Computed values

We ran LDA on the (001) surface plane of anatase-type ZrO2 (5.4 Å film) and found that its ionization potential is 6.2 eV. As measured, CuInS2 (I-42d) has an ionisation energy of 5.05 eV. We ran r²SCAN on the (110) surface plane of chalcopyrite CuInS2 (I-42d) (3.9 Å film) and found that its ionization potential is 5.6 eV. When the (11-20) surface plane of indium gallium aluminum phosphide InGaAlP3 (P3m1) (4.0 Å film) is calculated with PBE, the ionization potential is 5.6 eV. In experiments on the (110) surface of InP (F-43m), the ionisation energy is 5.69 eV ((110) face, photoelectric threshold). When the (110) surface plane of zinc-blende InP (12.6 Å film) is calculated with PBE, the ionization potential is 5.2 eV. When the (11-20) surface plane of potassium zinc arsenide K4ZnAs2 (R-3m) (5.7 Å film) is calculated with r²SCAN, the ionization potential is 2.1 eV. When a thin (001)-oriented layer of copper sulfide Cu2S (about 8 Å thick) is calculated with HSE06, the ionization potential is 5.2 eV. We ran PBE on Cl substituting for O (site 2 of 2) in a sheet of MoO2Br2 (25% Cl) and found that its ionization potential is 5.8 eV. We ran LDA on an ultrathin sheet of ordered Sb2Te0.25S2.75 (remark: doubtful) and found that its ionization potential is 5.4 eV. When the (010) surface plane of ordered Sn0.5Si0.5O2 (Cmmm) (16.1 Å film) is calculated with TPSS, the ionization potential is 7.1 eV. When an ultrathin sheet of HfSSe (P3m1) (2 layers) is calculated with LDA (remark: doubtful), the ionization potential is 5.7 eV. When the (11-20) surface plane of CdZnPF (P-6m2) (4.0 Å film) is calculated with revPBE, the ionization potential is 5.5 eV. When the (10-10) surface plane of ordered CsMg0.5Cd0.5Br3 (P-3m1) (19.7 Å film) is calculated with PBEsol, the ionization potential is 5.8 eV. When the (11-20) surface of Al2NP (P3m1) (15.7 Å film) is calculated with HSE06, the ionization potential is 5.4 eV. We ran PBE on the (010) surface of SnGe2Te3 (Cm) (8.5 Å film) and found that its ionization potential is 4.5 eV. When the (11-20) surface of CuPt-ordered Ga2PAs (R3m) (3.9 Å film) is calculated with HSE06@PBE, the ionization potential is 5.8 eV. We ran r²SCAN on the (001) surface plane of monoclinic Ga2O3 (5.6 Å film) and found that its ionization potential is 7.1 eV. We ran PBE on the (110) surface of chalcopyrite CuGaSe2 (I-42d) (3.9 Å film) and found that its ionization potential is 5.4 eV. We ran r²SCAN on a thin (10-10)-oriented layer of potassium tin arsenide KSnAs (about 7 Å thick, with Sb for the outermost As) and found that its ionization potential is 3.5 eV. As measured, the (110) surface of AlSb (F-43m) has an ionisation energy of 5.22 eV ((110) face). We ran HSE06@PBE on the (110) surface of AlSb (F-43m) (11.0 Å film) and found that its ionization potential is 5.2 eV. When an ultrathin sheet of chromium chloride CrCl3 (C2/m) (2 layers) is calculated with HSE06, the ionization potential is 8.4 eV. We ran PBEsol on the (010) surface of ZnSiS3 (Cc) (16.7 Å film) and found that its ionization potential is 6.0 eV. When the (11-20) surface plane of Cd2AsCl (P3m1) (4.4 Å film) is calculated with revPBE+D3(BJ), the ionization potential is 5.3 eV. When the (010) surface of Si2N2O (Cmc21) (5.5 Å film) is calculated with PBE0@PBE, the ionization potential is 7.7 eV. We ran PBEsol on the (11-20) surface plane of Ga3P2As (P3m1) (3.9 Å film) and found that its ionization potential is 5.5 eV. We ran HSE06@PBE on a sheet of 1T-HfS2 (P-3m1) (1 layer) and found that its ionization potential is 6.9 eV. When the (111) surface plane of diamond-cubic Ge (Fd-3m) (10.0 Å film, hydrogen-capped) is calculated with HSE06, the ionization potential is 4.9 eV. We ran r²SCAN on the (11-20) surface plane of InGa2PAs2 (P3m1) (6.2 Å film) and found that its ionization potential is 5.3 eV. When a (001) film of AgCl (about 11 Å thick) is calculated with PBE0@PBE, the ionization potential is 7.0 eV. When the (11-20) surface plane of A-type La2O3 (9.8 Å film) is calculated with PBE, the ionization potential is 3.8 eV. When an ultrathin sheet of ordered Sn0.5Ge0.5S0.5Se0.5 (Pm) (1 layer) is calculated with PBE (remark: doubtful), the ionization potential is 4.9 eV. When SiO2 (amorphous) is measured, the ionisation energy is 9.4 eV. We ran rVV10 on the (101) surface plane of stishovite (SiO2) (P42/mnm) (6.8 Å film) and found that its ionization potential is 7.3 eV. When the (11-20) surface plane of ordered Mg0.5Cd0.25Zn0.25O (R3m) (7.8 Å film) is calculated with LAK, the ionization potential is 6.1 eV.